Simulation summary

## B19 TiAu (Pmma), [010] axis strained uniaxially by -1.5%
DFT-PBEsol results
density of states within about 0.2 eV of the Fermi energy: 0.975 states/eV per atom
average band velocity magnitude at E_F: 3.224 10⁵ m/s
spin polarization near E_F: 7.09 %
largest atomic spin magnetic moment: 0.383 μB
elastic strain energy: 0.902 meV per atom
uniaxial stress (tension positive): -0.946 GPa
experiment: TiAu (Pmma): ordered moment = 0.15 μB (for Ti, at 2 K, by neutron diffraction, on a polycrystal)

## Hf3Ga5 (Pmmm)
DFT (LDA) results
density of states within about 0.2 eV of the Fermi energy: 0.472 states/eV per atom

## SrCuIn3 (I4mm)
HSEsol results
density of states within about 0.2 eV of the Fermi energy: 0.340 states/eV per atom

## PdNiSn2 (P4mm), +4.5% biaxial strain in the (001) plane, other dimensions held
LAK results
density of states within about 0.2 eV of the Fermi energy: 0.425 states/eV per atom
average band velocity magnitude at E_F: 5.661 10⁵ m/s